First-principles data

Crystal & Space group & System & Functional & Remark & Result & measured \\
\hline
In2GaAlO4 & #164 & - & DFT (PBE) & doubtful & polycrystalline shear modulus in the Voigt-Reuss-Hill approximation 75.50 GPa; Hill Young's modulus E_H 191.2 GPa; single-crystal elastic constant C11 258.1 GPa; single-crystal elastic constant C12 85.99 GPa; single-crystal elastic constant C13 43.03 GPa; single-crystal elastic constant C33 372.2 GPa & - \\
titanium(IV) oxide & #136 & on the lattice of SnO2 & DFT (PBEsol) & - & polycrystalline shear modulus in the Voigt-Reuss-Hill approximation 78.90 GPa; Hill Young's modulus E_H 186.4 GPa; single-crystal elastic constant C13 84.48 GPa; single-crystal elastic constant C33 250.9 GPa; single-crystal elastic constant C44 88.38 GPa & unstrained TiO2 (P42/mnm): C13 146 GPa, C33 484 GPa (single crystal, 300 K), C44 124 GPa; unstrained TiO2 (rutile, P42/mnm): shear modulus 110 GPa (298 K), Young's modulus 283 GPa (ceramic) \\
AlRu & #221 & on the lattice of HfRu & MACE-MPA-0 (machine-learned potential) & - & polycrystalline shear modulus in the Voigt-Reuss-Hill approximation 62.79 GPa; Hill Young's modulus E_H 146.0 GPa; single-crystal elastic constant C11 189.0 GPa; single-crystal elastic constant C12 13.65 GPa; single-crystal elastic constant C44 50.09 GPa; Poisson's ratio (Voigt–Reuss–Hill average) 0.163 & unstrained AlRu (B2, Pm-3m): Young's modulus 267 GPa \\
GaIn2AsSb2 & #156 & - & PET-OMat-S (machine-learned potential) & - & polycrystalline shear modulus in the Voigt-Reuss-Hill approximation 21.01 GPa; Hill Young's modulus E_H 53.80 GPa; single-crystal elastic constant C11 72.21 GPa; single-crystal elastic constant C12 27.42 GPa; single-crystal elastic constant C13 22.16 GPa; single-crystal elastic constant C33 79.73 GPa & - \\
gold & - & - & SevenNet-l3i5 (machine-learned potential) & - & polycrystalline shear modulus in the Voigt-Reuss-Hill approximation 9.85 GPa; Hill Young's modulus E_H 28.88 GPa; Poisson's ratio (Voigt–Reuss–Hill average) 0.465; longitudinal wave velocity of the polycrystalline aggregate 2.905 km s⁻¹; aggregate shear-wave velocity V_S 0.739 km s⁻¹; Debye temperature from elastic constants 95.61 K & shear modulus 28.5 GPa (fcc), Young's modulus 79 GPa, Poisson's ratio 0.42 (hard drawn), longitudinal speed of sound 3240 m/s (293 K, hard-drawn), transverse speed of sound 1200 m/s (293 K, hard drawn), Debye temperature 170 K (3-layer polytype, calorimetric, Debye curve fitted where Cm = half of 3R) \\
ordered Si0.5Ge0.5 & #166 & - & optB88-vdW & - & polycrystalline shear modulus in the Voigt-Reuss-Hill approximation 55.44 GPa; Hill Young's modulus E_H 132.0 GPa; single-crystal elastic constant C11 152.6 GPa; single-crystal elastic constant C12 35.02 GPa; single-crystal elastic constant C13 26.35 GPa & - \\
MgAl2O4 & Imma & - & DFT (PBEsol) & - & polycrystalline shear modulus in the Voigt-Reuss-Hill approximation 119.4 GPa; Hill Young's modulus E_H 299.3 GPa & MgAl2O4 (spinel, Fd-3m): shear modulus 104 GPa (ceramic, hot-pressed, theoretically dense), Young's modulus 275 GPa (polycrystal, 293 K) \\
rock-salt rubidium fluoride & #225 & - & PBE+D3(BJ) & - & polycrystalline shear modulus in the Voigt-Reuss-Hill approximation 13.91 GPa; Hill Young's modulus E_H 35.63 GPa; single-crystal elastic constant C11 57.58 GPa; single-crystal elastic constant C12 11.75 GPa; single-crystal elastic constant C44 9.85 GPa & shear modulus 12.84 GPa (NaCl structure, polycrystal, 298 K, Voigt-Reuss-Hill average of single-crystal constants, from single-crystal elastic constants), Young's modulus 33.35 GPa (NaCl structure, polycrystal, 298 K, Voigt-Reuss-Hill average of single-crystal constants, from single-crystal elastic constants), C11 57 GPa (rock salt, single crystal), C12 13.95 GPa (NaCl structure, single crystal, 298 K, adiabatic, ultrasonic), C44 9.6 GPa (rocksalt, low-temperature limit) \\
cuprite-type argentous oxide & - & - & DFT (PBE) & - & polycrystalline shear modulus in the Voigt-Reuss-Hill approximation 1.58 GPa; Hill Young's modulus E_H 4.69 GPa; single-crystal elastic constant C11 71.15 GPa; single-crystal elastic constant C12 67.88 GPa; single-crystal elastic constant C44 1.54 GPa; Poisson's ratio (Voigt–Reuss–Hill average) 0.489 & - \\
Y3NbO7 & #65 & - & SevenNet-0 (machine-learned potential) & - & polycrystalline shear modulus in the Voigt-Reuss-Hill approximation 73.57 GPa; Hill Young's modulus E_H 189.7 GPa; Poisson's ratio (Voigt–Reuss–Hill average) 0.289; longitudinal wave velocity of the polycrystalline aggregate 6.964 km s⁻¹; aggregate shear-wave velocity V_S 3.792 km s⁻¹; Debye temperature from elastic constants 523.6 K & Y3NbO7 (Fm-3m): Young's modulus 236 GPa \\
Na2TaNbO6 & C2 & - & SevenNet-l3i5 (machine-learned potential) & - & polycrystalline shear modulus in the Voigt-Reuss-Hill approximation 24.70 GPa; Hill Young's modulus E_H 66.04 GPa; Poisson's ratio (Voigt–Reuss–Hill average) 0.337; longitudinal wave velocity of the polycrystalline aggregate 4.526 km s⁻¹; aggregate shear-wave velocity V_S 2.244 km s⁻¹; Debye temperature from elastic constants 310.5 K & - \\
lithium nitridoferrate(III) & #72 & - & PET-OMat-S (machine-learned potential) & - & polycrystalline shear modulus in the Voigt-Reuss-Hill approximation 67.15 GPa; Hill Young's modulus E_H 163.1 GPa & - \\
Sc2Nb2AuAg & #1 & P1 order & PET-OMat-S (machine-learned potential) & - & polycrystalline shear modulus in the Voigt-Reuss-Hill approximation 33.07 GPa; Hill Young's modulus E_H 89.54 GPa; ω_max(Γ) of the simulation cell 268.8 cm^-1; total-energy difference E − E(ordered Cm) -5.168 meV per atom & - \\
NaMoN3 & #221 & - & PET-MAD-S 1.6 (machine-learned potential) & - & polycrystalline shear modulus in the Voigt-Reuss-Hill approximation 66.40 GPa; Hill Young's modulus E_H 174.3 GPa; single-crystal elastic constant C11 411.6 GPa; single-crystal elastic constant C12 26.30 GPa; single-crystal elastic constant C44 26.19 GPa; Poisson's ratio (Voigt–Reuss–Hill average) 0.312 & - \\
NiMnV2O7 & #5 & - & SevenNet-l3i5 (machine-learned potential) & - & polycrystalline shear modulus in the Voigt-Reuss-Hill approximation 33.47 GPa; Hill Young's modulus E_H 90.94 GPa & - \\
Hg4SSeTe2 & #160 & - & Stillinger-Weber (force field) & - & polycrystalline shear modulus in the Voigt-Reuss-Hill approximation 16.22 GPa; Hill Young's modulus E_H 43.81 GPa; single-crystal elastic constant C11 70.94 GPa; single-crystal elastic constant C12 37.92 GPa; single-crystal elastic constant C13 35.86 GPa; single-crystal elastic constant C33 77.35 GPa & - \\